Formula & Symmetry & System & measured & Method & Result \\
\hline
CaHgZn2S4 & I-42m, No. 121 & - & - & DFT (r2SCAN) & calculated density 4.41 g/cc; energy relative to competing phases 132 meV per atom; cohesion energy 3.19 eV per atom \\
GaTi4N3 & P63/mmc & - & - & PBEsol+DMFT at 600 K with a fixed double counting, paramagnetic & gap in the paramagnetic DMFT spectral function 0.0 eV; DMFT mass enhancement 1.18; DMFT Sommerfeld coefficient per mole of formula units 3.6 mJ/(mol K²); maximum instantaneous local moment along a single axis (DMFT) 1.55 μB; maximum persistent local moment μ$_{loc}$ (one Cartesian component, paramagnetic DMFT) 0.06 μB \\
(10$\bar{1}$2) Sn$_{11}$InMn$_{12}$Tm$_{2}$ surface & P$\bar{6}$m2, no. 187 & - & - & DFT (r2SCAN) & surface energy σ 0.93 J m-2 \\
MgKSb & P4/nmm, no. 129 & - & - & G0W0 from HSE06 with spin-orbit coupling & E$_{inv}$ (G0W0, negative for inverted bands) 2.31 eV; energy margin of the class assignment at the G0W0 level 2.31 eV \\
Y2NiSn6 & Amm2 & - & - & DFT (r2SCAN) & bulk modulus 71 GPa \\
Hf2CoAs & P21/m & - & - & DFT (r2SCAN) & calculated density 11.91 g/cc; energy relative to competing phases 23 meV per atom; cohesion energy 5.84 eV per atom; Fermi-level density of states 0.51 per eV per atom \\
Ni$_{7}$O$_{8}$ & Fm$\bar{3}$m, no. 225 & - & - & DFT (r2SCAN) & magnetization M 0.00 μB/atom \\
C11b molybdenum disilicide & - & temperature: 300 & - & Boltzmann equation in r²SCAN & average phonon broadening relative to mode frequency at 300 K from the BTE with the r2SCAN functional 0.20 %; relative coherence contribution to the lattice thermal conductivity at 300 K (BTE, r2SCAN) 0.00 % \\
Zn$_{5}$Rh$_{3}$ & Cmmm, no. 65 & - & - & DFT (r2SCAN) & calculated density 9.86 g/cc; energy relative to competing phases 3 meV per atom; cohesion energy 3.39 eV per atom; Fermi-level density of states 0.25 per eV per atom \\
AlGaFe & P4/nmm, no. 129 & - & - & DFT (r2SCAN) & calculated density 6.48 g/cc; energy relative to competing phases 86 meV per atom; cohesion energy 3.80 eV per atom; Fermi-level density of states 0.03 per eV per atom \\
TlNiDy$_{4}$ & F$\bar{4}$3m, no. 216 & - & - & DFT (r2SCAN) & bulk modulus 62 GPa \\
Rh$_{4}$RuHf$_{3}$ & Pbam, no. 55 & - & - & DFT (r2SCAN) & magnetization M 0.00 μB/atom \\
Ca2Ir2Si & C2/c & - & - & DFT (r2SCAN) & magnetization M 0.00 μB/atom \\
Cr$_{2}$Cu$_{5}$O$_{10}$ & P$\bar{1}$, no. 2 & - & - & r²SCAN+U & calculated density 4.80 g/cc; energy relative to competing phases 71 meV per atom \\
(20$\bar{1}$) Sn$_{5}$Se$_{6}$ surface & C2/m, no. 12 & - & - & r²SCAN+rVV10 & surface energy σ 0.34 J m-2 \\
Mg$_{2}$BaP$_{2}$ & P$\bar{3}$m1, no. 164 & - & - & the RPA on formation and cohesion (on r²SCAN's orbitals) & RPA energy of formation ΔE$_{f}$ -1.15 eV per atom; E$_{coh}$ (RPA) 3.39 eV per atom \\
NaCu3F7 & C2/c & - & volume 12.06 Å³/atom (diffraction) & r²SCAN+U & cell volume per atom 11.8 Å3/atom \\
alpha-Al$_{3}$Dy & - & - & - & DFT (r2SCAN) & G 67.3 GPa; Young modulus 158 GPa \\
InY$_{3}$N & Pm$\bar{3}$m, no. 221 & - & - & DFT (r2SCAN) & magnetization M 0.00 μB/atom \\
chromium vanadate & Cmmm, no. 65 & - & - & r²SCAN+U & magnetization M 0.50 μB/atom \\
fluorite-type radium fluoride & - & - & - & DFT (r2SCAN) & bulk modulus 55 GPa \\
YFeSi3 & I4mm & - & - & DFT (r2SCAN) & magnetization M 0.00 μB/atom \\
Cu$_{3}$Ni$_{6}$Co$_{2}$ & R$\bar{3}$m, no. 166 & - & - & DFT (r2SCAN) & G 89 GPa; Young modulus 234 GPa \\
HgC$_{4}$H$_{10}$S$_{2}$ & C2/c, no. 15 & - & - & r²SCAN+D4 & formation energy -0.16 eV per atom \\
SnGaMn$_{2}$ & I4mm, no. 107 & - & - & DFT (r2SCAN) & formation energy -0.07 eV per atom \\
TiCaN$_{2}$ & I4$_{1}$/amd, no. 141 & - & TiCaN2 (Pmmn): volume 13.41 Å³/atom (293 K, diffraction) & DFT (r2SCAN) & cell volume per atom 11.7 Å3/atom \\
HfZrSeS5 & Pm & - & - & r²SCAN+rVV10 & bulk modulus 42 GPa \\
ilmenite-type zinc metatitanate & - & - & formation enthalpy -309.1 kcal/mol (298 K) & DFT (r2SCAN) & formation energy -2.65 eV per atom \\
SrGeSe$_{2}$ & Pmc2$_{1}$, no. 26 & - & - & r²SCAN+rVV10 & cell volume per atom 25.8 Å3/atom \\
calcium tungstate & I4$_{1}$/a, no. 88 & - & longitudinal speed of sound 4.616 km/s (tetragonal, 293 K, Hill average of measured adiabatic single-crystal elastic constants), transverse speed of sound 2.466 km/s (tetragonal, 293 K, Hill average of measured adiabatic single-crystal elastic constants), Debye temperature 348.1 K (tetragonal, 295 K, from elastic constants, Hill average of measured adiabatic single-crystal elastic constants) & r²SCAN, from the elastic constants & polycrystalline longitudinal sound velocity 4.70 km s⁻¹; shear-wave speed in the polycrystal 2.50 km s⁻¹; θ$_{D}$ from the elastic constants C$_{ij}$ 351 K \\
ScTiN2 & R-3m & - & - & the RPA on a second structure type (on r²SCAN's orbitals) & RPA relative energy of the chalcopyrite phase 415 meV per atom; unsigned energy difference vs. the chalcopyrite structure (RPA) 415 meV per atom \\
Li2CdO2 & P-3m1 & - & - & hybrid DFT (HSE06) & computed direct band gap 3.91 eV \\